Calculated properties

pyrite-type SnO2 (Pa-3), point defect Te_Sn, 1 in 8 | HSE06 | calculated largest eigenvalue gap in the neighborhood of the Fermi level: 2.485 eV | calculated HOMO-LUMO gap: 2.485 eV; vs expt.: undoped SnO2 (P42/mnm): band gap 3.6 eV (0 K)
ordered GaAs0.125Sb0.875 (Amm2) | HSE06 | calculated largest eigenvalue gap in the neighborhood of the Fermi level: 0.672 eV | calculated HOMO-LUMO gap: 0.672 eV
wolframite-type MgMoO4 | HSE12 | calculated largest eigenvalue gap in the neighborhood of the Fermi level: 4.531 eV | calculated HOMO-LUMO gap: 4.531 eV; vs expt.: MgMoO4 (C2/m): optical gap 4.97 eV (the energy at which the edge's Urbach tails converge, from 100 to 500 K, by optical absorption, on a single crystal)
Na2LiTaS4 (P-42m) | DD-r2SCANH | calculated largest eigenvalue gap in the neighborhood of the Fermi level: 6.061 eV | calculated HOMO-LUMO gap: 6.061 eV
Zn8S4Se3Te (P3m1), Br substituting for S (site 3 of 4), 1 in 12 | r2SCAN | calculated largest eigenvalue gap in the neighborhood of the Fermi level: 0.428 eV | calculated HOMO-LUMO gap: 0.000 eV
Li2MoOF5 (Cm) | N12 | calculated largest eigenvalue gap in the neighborhood of the Fermi level: 3.241 eV | calculated HOMO-LUMO gap: 1.058 eV
Na3TeH (P63/mmc) | M05-2X | calculated largest eigenvalue gap in the neighborhood of the Fermi level: 5.827 eV | calculated HOMO-LUMO gap: 5.827 eV
Zr2TiPdTe8, neutral Ti-on-Zr antisite (site 1 of 2) in a sheet, 36-atom cell | HSE06 | calculated largest eigenvalue gap in the neighborhood of the Fermi level: 0.221 eV | calculated HOMO-LUMO gap: 0.221 eV